formula  symmetry  case  theory  remark  result  measured
SC16 gallium arsenide  Pa-3, No. 205  uniaxial strain ε = -4.5% along [111]  PET-MAD-S 1.6 (machine-learned potential)  -  average volume per atom 21 Å³ per atom  unstrained GaAs (F-43m): volume 22.59 Å³/atom (diffraction)
La3O  R-3c, No. 167  -  MACE-MPA-0 (machine-learned potential)  -  average volume per atom 27 Å³ per atom  -
InScPt2Ga2  P-3m1, No. 164  pressure: 2.5 GPa  LDA  -  electronic DOS in a window of about ±0.2 eV centered on the Fermi energy 0.449 states/eV per atom  -
Hf3Si3N8  R3, No. 146  +4.5% (0001) biaxial strain, out-of-plane dimension fixed  MS2  -  E(ε) − E(0) 43.74 meV atom⁻¹; mean in-plane stress σ_∥ (positive = tensile) 12.82 GPa  -
O3-NaRhO2  -  -  r2SCAN  -  calculated density 6.105 g/cm3; mean nearest-neighbour (NN) spacing 2.145 Å; cell length a 3.121 Å; cell parameter along the c axis 15.28 Å; average distance from the Rh site to its 6 nearest neighbors 2.074 Å  a = 3.097, c = 15.527 Å (diffraction)
AlCu5  P2/m, No. 10  -  SevenNet-l3i5 (machine-learned potential)  without LO-TO splitting  highest Γ-point phonon frequency 314 1/cm  -
Cd3Zn3Se5Te  P3m1  -0.8% biaxial strain in the (0001) plane  r2SCAN  doubtful: two programs disagree under PBEsol  hole eff. mass (directional harmonic avg.) 0.308 m₀  -
LaPtAu2  C2/c, No. 15  pressure: 4.5 GPa  r2SCAN  -  cell length a 5.274 Å; unit-cell parameter b 13.58 Å; cell parameter along the c axis 5.279 Å; calculated density 14.47 g/cm3; mean nearest-neighbour (NN) spacing 2.790 Å; min. Pt–1NN distance 2.720 Å  -
G-phase MnAl12  -  +0.75% biaxial strain parallel to (001)  MACE-MPA-0 (machine-learned potential)  -  average volume per atom 16 Å³ per atom  -
Ag2Zn3Al3  R32, No. 155  -  vdW-DF-cx  -  calculated band-gap energy 0.0 eV  -
B2 AlFe  -  -  LDA  -  electronic DOS in a window of about ±0.4 eV centered on the Fermi energy 1.238 states/eV per atom; spin polarization near the Fermi level -47.80 %; maximum spin magnetic moment on a single atom 0.653 μ_B  ordered moment 0 μB (for Fe)
AgCu2AsSe4  I-42m, No. 121  -  SevenNet-l3i5 (machine-learned potential)  -  average volume per atom 24 Å³ per atom  -